Compound  Space group  observed  Theory  Result
MnO(OH)  Pmn21  MnO(OH) (Pnma): volume = 8.72 Å³/atom (diffraction)  r2SCAN+U+rVV10  cell volume per atom 8.4 Å³/atom
NaLaTe$_{4}$  P4/nbm  -  r2SCAN+rVV10  magnetic moment per atom 0.00 Bohr magnetons per atom